Computed values

| crystal | symmetry | system | method | formation enthalpy [eV per atom] | observed |
|---|---|---|---|---|---|
| inverse spinel CuFe2O4 | Imma | - | PBE0 | -1.46 | CuFe2O4 (tetragonal, I41/amd): formation enthalpy = -969 kJ/mol, or -1.435 eV/atom (298 K) |
| HfAu3 intermetallic | Pmmn | - | DFT-HSE06 | -0.49 | - |
| B2 YIr | Pm-3m | based on the r2SCAN crystal structure | RPA | -0.84 | formation enthalpy = -132 kJ/mol (powder, direct synthesis calorimetry at 1473 K) |
| tin arsenide (Sn4As3) | R-3m | - | HSE06+D3 | -0.11 | - |
| beta-NiS | - | - | B3LYP | -0.49 | formation enthalpy = -82 kJ/mol (millerite, 298.15 K) |
| NbAu2 intermetallic | P6/mmm | - | PET-MAD (a learned potential that was trained on r2SCAN), at its own relaxed structure and not DFT's | -0.14 | - |
| europium sulfide (Eu3S4) | I-43d | - | DFT-PBEsol | -2.06 | - |
| ferroelectric LiTaO3 | R3c | - | DFT-HSE06 | -2.80 | formation enthalpy = -1416 kJ/mol (rhombohedral, powder, 298 K, oxide melt solution calorimetry with thermochemical cycle) |
| silver niobium oxide (AgNbO3) | Pbcm | - | DFT-PBEsol | -1.88 | - |
| CePt intermetallic | Cmcm | - | revPBE+D3 | -0.89 | formation enthalpy = -207.6 kJ/mol (298 K, high temperature calorimetry) |
| calcium carbide (CaC2) | I4/mmm | - | r2SCANh | -0.14 | formation enthalpy = -62.7 kJ/mol (298 K) |
| Heusler Ni2ZrAl | - | - | DFT-r2SCAN | -0.61 | - |